Computed values

MoReSe4 (P-6m2, No. 187); rev-vdW-DF2; average DOS within approximately ±0.2 eV of the Fermi level: 0.532 states/eV per atom
MnFeCo3Pd3 (P4mm, No. 99); PBE; average DOS within approximately ±0.2 eV of the Fermi level: 0.941 states/eV per atom; spin polarization P close to the Fermi level: -65.32 %; largest local magnetic moment (spin contribution): 3.704 Bohr magnetons
ScAlN2 (P3m1, No. 156), same cell size and shape as InAlN2; PBEsol; computed lowest direct band-gap energy E_dir: 2.820 eV
WMo3Te8 (Imm2, No. 44), +1% uniaxial deformation along [100]; rev-vdW-DF2; cell parameter a: 3.570 angstrom; b: 28.08 angstrom; c-axis lattice parameter: 6.109 angstrom; crystal density: 8.093 g/cm3; mean distance to the closest neighbouring atom: 2.730 angstrom; smallest first-neighbour distance of tungsten: 2.731 angstrom
Ta2CrN3 (P-6m2, No. 187), pressure: 4 GPa; PET-OMAD-S (machine-learned potential); V/N: 9.7 Å3/atom
Ca2TiSnO6 (P4mm, No. 99); rVV10; lowest zone-center optical phonon frequency (negative if imaginary): 23.31 cm⁻¹
ThGeTe (I4/mmm, No. 139); PBEsol (remark: doubtful); average DOS within approximately ±0.2 eV of the Fermi level: 0.162 states/eV per atom
Hg6SSe4Te (P3m1, No. 156); AM05 (remark: doubtful: it includes the strain energy of another functional's geometry); E_form: -0.18 eV per atom
GeSc2Te4, 2D sheet; PBEsol; VBM depth below vacuum: 5.30 eV
Cr2Te3 (R-3); PBE; V/N: 25.3 Å3/atom; vs experiment: Cr2Te3 (P-31c): volume 24.27 Å³/atom (diffraction)
MoWS4 (P-6m2, No. 187), (0001)-plane biaxial strain: +1%, cell clamped out of plane; PET-OMat-S+D3(BJ) (machine-learned potential) (remark: without LO-TO splitting); highest-frequency Γ mode without LO–TO splitting: 457 cm⁻¹
ScGaP2O8 (P-4, No. 81), (001) biaxial strain, ε = +2%; PBEsol (remark: doubtful); directionally averaged hole effective mass (harmonic mean): 4.965 m_e